DFT results

| Crystal | Symmetry | Case | Method | Remark | Result | experiment |
|---|---|---|---|---|---|---|
| CsRhP | P4/nmm | no spin | r2SCAN+rVV10 | - | cell volume per atom 31 Å3/atom | - |
| zincblende BePo | - | - | HSE | - | ΔH_f -0.2 eV per atom | - |
| trigonal KGd(SeO4)2 | No. 164 | - | r²SCAN | - | cell volume per atom 18 Å3/atom | - |
| TlGaTe2 | I4/mcm | - | r2SCAN+rVV10 | - | ΔH_f -0.4 eV per atom | - |
| trigonal Lu2YAl3 | No. 164 | - | r²SCAN | - | G-modulus 40 GPa; Young's modulus E 101 GPa | - |
| Cs2CrCl4 | Cmce | - | r2SCAN+U | - | density 3.36 g/cc; energy above the convex hull of competing phases -23 meV/atom | - |
| CsAg3S2 | R-3m | - | HSEsol | - | calculated band gap 2.5 eV | - |
| tetragonal LiAl(SO4)2 | No. 81 | - | HSE | - | net magnetization 0.0 μ_B/atom | - |
| tetragonal LiNiO2 | No. 141 | double counting: following, kelvin: 600 | PBEsol+DMFT at 600 K, paramagnetic | - | paramagnetic bandgap E_g calculated with DMFT 0.0 eV; largest PM-state long-lived site magnetic moment along one axis calculated with DMFT 1.0 Bohr magnetons; largest DMFT instantaneous on-site magnetic moment (z component) 1.34 Bohr magnetons | LiNiO2 (R-3m): band gap 0.4 eV (powder) |
| rhombohedral Cs2As3 | No. 167 | - | HSE | - | calculated minimum vertical gap between the valence and conduction bands 1.21 eV | - |
| tetragonal HgAu2O2 | No. 92 | - | r2SCAN+D4 | - | net magnetization 0.0 μ_B/atom | - |
| tetragonal IrPtCu2 | No. 123 | - | GGA-PBE | - | calculated band gap 0.0 eV | - |
| orthorhombic NpCoB4 | No. 55 | - | r²SCAN | - | ΔH_f -0.5 eV per atom | - |
| alpha-PbF2 | - | - | r²SCAN | - | incompressibility 52 GPa | bulk modulus 66 GPa (PbCl2 type) |
| tetragonal Na2TaWO6 | No. 139 | - | r²SCAN | - | ΔH_f -2.6 eV per atom | - |
| cubic Lu2Tc2O7 | No. 227 | - | r²SCAN | - | density 8.43 g/cc; energy above the convex hull of competing phases -30 meV/atom; energy of cohesion 6.44 eV per atom | - |
| monoclinic Mn2TaAs2F3 | No. 5 | - | r2SCAN+rVV10 | - | maximum altermagnetic spin splitting 0.13 eV; average AM spin splitting 0.025 eV; altermagnetic (AM) stabilisation energy ΔE = min(E_non-AM) − min(E_AM) 7.4 meV per magnetic atom | - |
| orthorhombic Ag4U3O10 | No. 65 | - | r2SCAN+U | the magnetic order is undecided | net magnetization 0.1 μ_B/atom | - |
| Cs2GeClF5 | I4mm | - | HSE | - | calculated band gap 6.5 eV | - |
| monoclinic CuVO2 | No. 12 | - | r²SCAN | - | maximum on-site magnetic moment 1.48 Bohr magnetons; net magnetization 0.00 T; ferromagnetic stabilization energy relative to the lowest competing magnetic order -2 meV per magnetic atom | - |
| CsRbO | Pnma | - | r²SCAN | - | density 4.96 g/cc; energy above the convex hull of competing phases 37 meV/atom; energy of cohesion 2.47 eV per atom | - |
| PbGeF8 | R-3 | - | HSE | - | calculated minimum vertical gap between the valence and conduction bands 4.21 eV | - |
| TiCl3 | P-62c | - | r2SCAN+rVV10 | - | net magnetization 0.0 μ_B/atom | - |
| triclinic LiCuMn3O12 | No. 1 | - | GGA-PBE | - | ΔH_f -1.2 eV per atom | - |